Simulation summary

r²SCAN run on Sn₂EuBaO₆ in Cmmm (remark: the magnetic order is undecided) finished: net magnetic moment μ = 0.7 μ_B/atom
r²SCAN run on PdAgF₃ in Pm3̄m finished: net magnetic moment μ = 0.0 μ_B/atom
GGA-PBEsol run on Tl₈Rb₂S₅ in P1 finished: net magnetic moment μ = 0.0 μ_B/atom
HSE06 run on antifluorite potassium oxide in Fm3̄m finished: net magnetic moment μ = 0.0 μ_B/atom
r²SCAN run on TaVMo2B4 in Amm2 finished: net magnetic moment μ = 0.0 μ_B/atom
GGA-PBE run on ScVNiAl in F-43m finished: net magnetic moment μ = 0.8 μ_B/atom
GGA-PBE run on SmCOB (Ca₄SmO(BO₃)₃) in Cm (remark: 4f moments left out) finished: net magnetic moment μ = 0.0 μ_B/atom
r²SCAN+rVV10 run on AlSeI in P2₁/m finished: net magnetic moment μ = 0.0 μ_B/atom
r²SCAN+rVV10 run on cubic perovskite MgKBr₃ finished: net magnetic moment μ = 0.0 μ_B/atom
r²SCAN run on Ra2PaSbO6 in R3 finished: net magnetic moment μ = 0.0 μ_B/atom
r²SCAN run on Cs3Cr3Sn2Bi6Sb in Pm finished: net magnetic moment μ = 0.0 μ_B/atom
r²SCAN run on GdNi2B2C in I4/mmm finished: net magnetic moment μ = 1.2 μ_B/atom; vs lab value: saturation moment per atom 1.2 μB (single crystal, in a saturating field, 1.5 K, extraction magnetometry)